DFT results

Calculations on tetragonal WO3 [P4/ncc] (-1.5% uniaxial strain along [001]) with PBEsol (remark: doubtful: the cell's symmetry or starting geometry may have kept it from a lower structure) yield an a of 5.351 Å, a cell parameter along the c axis of 7.715 Å, a ρ of 6.971 g cm⁻³, a ⟨dNN⟩ of 1.842 Å and an average transverse strain of 0.258 %. Experiment gives unstrained WO3 (P21/c) a density of 7.16 g/cm³. Experiment gives unstrained WO3 (P4/ncc) a = 5.288, c = 7.863 Å (diffraction).
With MACE-MPA-0 (machine-learned potential), we obtain for TiRh5 [Cmmm] an average volume per atom of 14.2 Å³/atom.
Calculations on BaPt4Ag [F-43m] with LDA (VWN) yield a near-Fermi-level density of states (DOS, window half-width ≈ 0.2 eV) of 0.548 states/eV per atom.
Calculations on NbPt2Se3Te3 [Cm] with rev-vdW-DF2 yield a heat of formation of -0.36 eV/atom.